Computed values

Compound, Space group, measured, Method, Mean atomic volume [Å3/atom]
InAlO₃, R3c, -, SevenNet-l3i5 (machine-learned potential), 10.6
rhombohedral LaNiO₃, -, volume 11.25 Å³/atom (diffraction), PBE+U, 11.7